First-principles data

[PET-OMAD-S (machine-learned potential)] AlN (aluminum nitride), (0001)-plane biaxial strain: -2%: atomic volume = 10.2 Å3/atom [lab value: unstrained AlN (P63mc): volume = 10.43 Å³/atom (diffraction)]
[SevenNet-0 (machine-learned potential)] HfWN [P3m1]: atomic volume = 13.7 Å3/atom
[DFT-LDA] KLiSe [P4/nmm]: atomic volume = 22.5 Å3/atom [lab value: volume = 24.62 Å³/atom (diffraction)]
[EAM (force field)] Zr3Al [Pm-3m], at 4 GPa: atomic volume = 21.4 Å3/atom [lab value: Zr3Al (Pm-3m) at ambient pressure: volume = 21.18 Å³/atom (diffraction)]
[DFT (PBEsol)] antifluorite Na2Te, uniaxial [001] strain of -2%: atomic volume = 31.5 Å3/atom [lab value: unstrained Na2Te (Fm-3m): volume = 32.60 Å³/atom (diffraction)]
[DFT (PBEsol)] hexagonal VB2, under 10 GPa pressure: atomic volume = 7.4 Å3/atom [lab value: VB2 (P6/mmm) at ambient pressure: volume = 7.93 Å³/atom (295 K, diffraction)]
[RPBE] Hf2Au [I4/mmm]: atomic volume = 21.0 Å3/atom [lab value: volume = 20.19 Å³/atom (diffraction)]
[r2SCAN meta-GGA] cubic perovskite CdCsBr3 [Pm-3m]: atomic volume = 34.2 Å3/atom [lab value: volume = 30.28 Å³/atom (diffraction)]
[DFT (PBEsol)] inverse perovskite AlSc3C: atomic volume = 17.9 Å3/atom
[DFT (PBEsol)] Al3BP4 [P-43m]: atomic volume = 18.0 Å3/atom
[DFT (PBE)] CaF2-type Al2Pt: atomic volume = 17.5 Å3/atom [lab value: volume = 17.20 Å³/atom (diffraction)]
[DFT (PBEsol)] Ga3P2N [I-4m2]: atomic volume = 16.8 Å3/atom
[DFT (PBEsol)] WNbC (tungsten niobium carbide) [R3m]: atomic volume = 13.0 Å3/atom
[r2SCAN meta-GGA] CaZn2Sb2 (calcium zinc antimonide) [P-3m1], under 6 GPa pressure: atomic volume = 23.2 Å3/atom [lab value: CaZn2Sb2 (P-3m1) at ambient pressure: volume = 25.50 Å³/atom (diffraction)]
[r2SCAN meta-GGA] AlB3N4 [P-43m]: atomic volume = 7.0 Å3/atom
[r2SCAN meta-GGA] B2 AlRh [Pm-3m]: atomic volume = 13.2 Å3/atom
[PET-OMAD-S (machine-learned potential)] beta-cristobalite SiO2 [I-42d]: atomic volume = 15.2 Å3/atom [lab value: SiO2 (P3221): volume = 12.56 Å³/atom (298 K, diffraction)]
[MACE-MPA-0 (machine-learned potential)] AlBAs2 [P-4m2], uniaxial [100] strain of +1%: atomic volume = 18.7 Å3/atom
[PET-OMAD-S (machine-learned potential)] GaInP2 (gallium indium phosphide) [P-4m2]: atomic volume = 22.7 Å3/atom
[vdW-DF] hexagonal MoP, (10-10)-plane biaxial strain: +1.5%: atomic volume = 15.5 Å3/atom [lab value: unstrained MoP (P-6m2): volume = 14.35 Å³/atom (diffraction)]
[DFT (PBE)] δ-SnAu, (11-20)-plane biaxial strain: +0.8%: atomic volume = 24.2 Å3/atom [lab value: unstrained SnAu (P63/mmc): volume = 22.35 Å³/atom (diffraction)]
[GFN1-xTB (tight binding)] Ge: atomic volume = 24.4 Å3/atom [lab value: volume = 22.64 Å³/atom (298 K, diffraction)]
[GFN1-xTB (tight binding)] GaP (gallium phosphide), (001)-plane biaxial strain: -2.25%: atomic volume = 22.0 Å3/atom [lab value: unstrained GaP (F-43m): volume = 20.24 Å³/atom (diffraction)]
[DFT (PBE)] Rb3AgBr4 (rubidium silver bromide) [Pm-3m]: atomic volume = 38.5 Å3/atom
[PET-MAD-S 1.6 (machine-learned potential)] alpha-BeSO4: atomic volume = 11.6 Å3/atom [lab value: volume = 11.59 Å³/atom (diffraction)]
[MACE-MPA-0 (machine-learned potential)] HfF2 (hafnium fluoride) [I4/mmm]: atomic volume = 12.3 Å3/atom
[PET-OMat-S (machine-learned potential)] GaBP2 [P3m1]: atomic volume = 16.0 Å3/atom
[optB88-vdW] CaTiO3 (calcium titanium oxide) [R-3]: atomic volume = 12.3 Å3/atom [lab value: CaTiO3 (Pnma): volume = 11.18 Å³/atom (diffraction)]
[PET-MAD-S 1.6 (machine-learned potential)] MgGeN2 [R3m], (0001)-plane biaxial strain: -0.75%: atomic volume = 11.8 Å3/atom
[PET-MAD-S 1.6 (machine-learned potential)] Pt2Si (platinum silicide) [I4/mmm], (001)-plane biaxial strain: +3%: atomic volume = 15.9 Å3/atom [lab value: unstrained Pt2Si (I4/mmm): volume = 15.49 Å³/atom (diffraction)]
[PET-OMAD-S+D3(BJ) (machine-learned potential)] Zn2SSe [P-4m2], (001)-plane biaxial strain: -1%: atomic volume = 20.0 Å3/atom
[r2SCAN meta-GGA] In2BAs2Sb [I-4m2]: atomic volume = 25.0 Å3/atom